ordered Sn0.5Si0.5O2 (I4_1/amd) by PBE0@PBE -> calculated E_g^dir 4.877 eV
rock-salt caesium fluoride, at p = 1 GPa by GW (G0W0 from PBE) -> calculated E_g^dir 8.471 eV
CABB (Fm-3m), at p = 3 GPa by PBEsol -> calculated E_g^dir 2.223 eV; vs expt.: Cs2AgBiBr6 (Fm-3m): smallest direct gap = 2.5 eV (film, optical absorption)
B2NAs (P-4m2), (100) in-plane biaxial strain of +1% by GFN1-xTB (tight binding) -> calculated E_g^dir 2.146 eV
cubic zinc(II) sulfide by LDA -> calculated E_g^dir 2.062 eV; vs expt.: band gap = 3.6 eV (sphalerite)
zinc-blende carborundum, at p = 9 GPa by HSE06@PBE -> calculated E_g^dir 5.819 eV; vs expt.: SiC (3C, F-43m) at ambient pressure: smallest direct gap = 6.0 eV (298 K)
RbF (Fm-3m), on the lattice of CsF by HSE06@PBE -> calculated E_g^dir 7.137 eV; vs expt.: unstrained RbF (Fm-3m): band gap = 10.3 eV
Si2As2O (Cmc2_1) by PBEsol -> calculated E_g^dir 1.206 eV
β-cristobalite silicon dioxide (I-42d), -2% uniaxial deformation along [001] by PBE0@PBE -> calculated E_g^dir 8.437 eV; vs expt.: unstrained SiO2 (P42/mnm): optical gap = 8.75 eV (single crystal, 290 K, optical absorption threshold)
rock-salt magnesium selenide, [110] axis strained by +3%, remaining dimensions unchanged by GW (G0W0 from PBEsol) -> calculated E_g^dir 3.424 eV; vs expt.: unstrained MgSe (zincblende, F-43m): band gap = 4.0 eV
BeO (P42/mnm), +1.5% shear strain between [100] and [001] by PBEsol -> calculated E_g^dir 7.134 eV; vs expt.: unstrained BeO (wurtzite, P63mc): band gap = 10.6 eV
ordered Cd0.5Zn0.5S (P-4m2) by HSE06@PBE -> calculated E_g^dir 2.516 eV